Computed values

Crystal & Symmetry & Case & measured & Method & Remark & Result \\
\hline
WTa3N4 & Imm2, orthorhombic & +2% biaxial strain in the (010) plane & - & DFT (LDA) & - & density of states within about 0.2 eV of the Fermi energy 0.289 states/eV per atom \\
Ti2BaSrO6 & Amm2, orthorhombic & - & Ti2BaSrO6 (alloy, Pm-3m): band gap = 3.46 eV (film, optical absorption edge) & DFT-HSE06 & - & calculated Eg 3.6 eV \\
B6P & R-3m & at 1.5 GPa & - & DFT-r2SCAN & without LO-TO splitting & top zone-centre optical mode 1074 1/cm \\
Hf2TiS3Se3 & P3m1 & -1.2% biaxial strain in the (0001) plane & - & PBE+D3(BJ) & - & V/N 21 Å³/atom \\
In7Cu2Ag2Au & P2, monoclinic & - & - & PET-OMAD-S (machine-learned potential) & - & compression modulus 71 GPa \\
cubic calcium ruthenium trioxide & Pm-3m, cubic & - & - & DFT-r2SCAN & - & density of states at the Fermi energy 0.217 states/eV per atom; electron spin polarization in an energy window around EF -68.56 %; maximum atom-resolved spin moment 1.146 μ_B \\
ZnCdTe2 & P3m1, trigonal & - & - & Stillinger-Weber (force field) & - & lowest Γ-point phonon frequency excluding acoustic modes (imaginary reported as negative) 54.04 1/cm \\
Ir2EuGe2 & I4/mmm, tetragonal & - & - & revPBE & - & maximum atom-resolved spin moment 6.658 μ_B \\
CsCaF3 & Pm-3m & on the lattice of CsPbF3 & - & DFT-PBEsol & - & average nearest-neighbor distance 2.607 Å; Ca-site bond length averaged over the 6 nearest neighbours 2.407 Å \\
Cu2ClI & P3m1, trigonal & - & - & PET-MAD-S 1.6 (machine-learned potential) & - & lowest Γ-point phonon frequency excluding acoustic modes (imaginary reported as negative) 31.51 1/cm \\
BiSr2AsO6 & I4/m, tetragonal & -3% biaxial strain in the (001) plane & - & DFT-PBE & - & lattice constant a 5.619 Å; unit cell dimension c 8.587 Å; crystal density 6.800 g/cc; average nearest-neighbor distance 2.057 Å; distance from oxygen to the closest atom in its first coordination shell 1.844 Å; longest O–neighbour distance in the first coordination sphere 1.940 Å \\
Fe7Co4Ni3 & Pm & - & - & EAM (force field) & - & VRH shear modulus G 44.65 GPa; polycrystalline Young's modulus (Hill) 121.1 GPa; polycrystalline Poisson's ratio ν (Hill average) 0.356; isotropic aggregate VP 4.888 km s⁻¹; transverse wave speed cT in a polycrystalline solid 2.309 km s⁻¹; Debye temperature from elastic constants 344.0 K \\
zinc orthostannate & Pbam, orthorhombic & - & - & MACE-MPA-0 (machine-learned potential) & - & V/N 12 Å³/atom \\
AuIn2Sb3 & Imm2, orthorhombic & - & - & DFT-r2SCAN & - & crystal density 6.641 g/cc; average nearest-neighbor distance 2.724 Å; lattice constant a 4.643 Å; unit-cell parameter b 14.10 Å; unit cell dimension c 6.051 Å; Au-site bond length averaged over the 4 nearest neighbours 2.661 Å \\
paraelectric lithium niobate & - & - & LiNbO3 (R3c): optical gap = 3.81 eV (optical absorption) & HSE06@PBE & - & calculated Eg 4.4 eV \\
PdPtSi2 & Pmn2_1, orthorhombic & - & - & DFT-PBEsol & - & E_f -0.7 eV per atom \\
CdS & P-6m2 & - & CdS (F-43m): volume = 24.81 Å³/atom (diffraction) & PBE+D3(BJ) & - & V/N 20 Å³/atom \\
Bi2Pb4O9 & P-3m1, trigonal & - & - & DFT-PBE & - & V/N 17 Å³/atom \\
CoCu2SiS4 & I-42m, tetragonal & at 5 GPa & - & DFT (LDA) & - & density of states within about 0.4 eV of the Fermi energy 0.463 states/eV per atom; maximum atom-resolved spin moment 1.737 μ_B \\
Ti3NbO8 & Pmm2, orthorhombic & +1.2% biaxial strain in the (010) plane & - & PW91 & doubtful & density of states within about 0.4 eV of the Fermi energy 0.326 states/eV per atom \\
Mg2Cd6S3Se5 & Cm & - & - & MACE-MPA-0 (machine-learned potential) & - & lowest Γ-point phonon frequency excluding acoustic modes (imaginary reported as negative) 29.93 1/cm \\
Co2LiO4 & P2/m, monoclinic & +1.5% uniaxial strain along [010] & - & DFT-PBE & doubtful & magnetic moment per atom 0.0 μ_B/atom \\
TaTe2 & R-3m & - & TaTe2 (C2/m): volume = 26.32 Å³/atom (diffraction) & DFT (LDA) & - & V/N 26 Å³/atom \\
TiTlCsF6 & P3m1, trigonal & - & - & DFT-PBEsol & - & E_f -3.0 eV per atom \\